Simulation summary

B2 RhAl [Pm-3m] / r²SCAN / formation energy per atom -1.2 eV atom⁻¹ [observed: formation enthalpy = -212.7 kJ/mol, or -1.102 eV/atom (powder, direct synthesis calorimetry)]
Rh3Al4 [Cm] / MACE-MPA-0 (machine-learned potential) / formation energy per atom -0.8 eV atom⁻¹
GaAl2F9 [P-3m1] / GGA-PBE / formation energy per atom -3.2 eV atom⁻¹
Al2GaN4Sc [Pm, monoclinic] / LDA (remark: doubtful: it includes the strain energy of another functional's geometry) / formation energy per atom -1.7 eV atom⁻¹